Crystal; Space group; System; Functional; Remark; Calculated energy gap [eV]; experimental value
4H-PbI2; P63mc; -; PBE0; -; 3.52; PbI2 (P63mc): optical gap 2.55 eV (nanostructure, 4 nm, 4 K, exciton photoluminescence peak wavelength)
Ga2AlPAs2; I-4m2; +1% biaxial strain in the (001) plane; GW (G0W0@PBEsol); -; 1.70; -
HAlO2; Cm, No. 8; using the HCrO2 cell parameters; vdW-DF-C09; -; 5.26; -
hafnium zirconium niobium nitride (HfZrNbN3); P3m1, No. 156; -; optB88-vdW; -; 0.00; -
Sb2SSeTe; R3m, No. 160; ε_biax = +1.5% in the (0001) plane, all other strains zero; revPBE+D3(BJ); -; 0.49; -
AlB5As6; P-6m2, No. 187; -; r2SCAN+D3(BJ); -; 0.00; -
InGa3TeSe3; P3m1; +2% uniaxial strain along [11-20]; B3LYP; doubtful: the step to a band edge, which was taken from another method's bands, may not hold here; 0.60; -
H2ZrMoO6; R-3, No. 148; -; GW (G0W0@PBE); -; 2.35; -
quartz-type BPO4; P3121; -; HSE06@PBE; -; 9.42; -
MgZrO3; Cm; -3.6% biaxial strain in the (001) plane, other dimensions held; HSE06@PBE; -; 4.75; -
YNi2B2Si; I4/mmm, No. 139; -; GGA-PBEsol; -; 0.00; -
tungsten rhenium sulfide (WReS4); -; two-dimensional (2D) nanosheet; r²SCAN; -; 0.00; -
Na2PF; P3, No. 143; uniaxial strain ε = +1.5% along [0001]; GGA-PBEsol; -; 0.00; -
In2Al3BN6; Cm, No. 8; using the Ga2Al3BN6 cell parameters; PBE0; -; 4.09; -
CsRbHfF6; P3m1; -; PBE0; -; 10.31; -
w-BN; P63mc; -2% biaxial strain in the (10-10) plane; HSE06@PBE; -; 6.47; unstrained BN (hexagonal, P63/mmc): band gap 6.4 eV (approximate)
PbGeO2; P4/nmm, No. 129; -; r²SCAN; -; 1.72; -
BaCO3; Pnma, No. 62; -; PBE+D4; -; 4.45; -
Na2CaNI; P4/mmm, No. 123; uniaxial strain ε = +3% along [100]; GGA-PBEsol; -; 0.00; -
Ge3Si5; P3m1, No. 156; (0001) plane strained biaxially by -0.5%; HSE; -; 0.98; -
indium gallium aluminum phosphide (In2GaAlP4); I-4, No. 82; -; PBE0@PBE; -; 2.94; Al0.25Ga0.25In0.5P (alloy, F-43m): band gap 2.25 eV (disordered alloy, at direct-indirect crossover composition)
GeSiO4; Pc, No. 7; ε = +1.5% along [010], all other strain components zero; HSE06@PBE; -; 6.08; -
magnesium copper oxide (MgCuO2); R-3m, No. 166; -; r²SCAN; -; 0.00; -
wurtzite AlN; P6_3mc, No. 186; (0001) plane strained biaxially by -2%; HSE; -; 5.75; unstrained AlN (wurtzite, P63mc): band gap 6.2 eV (298 K)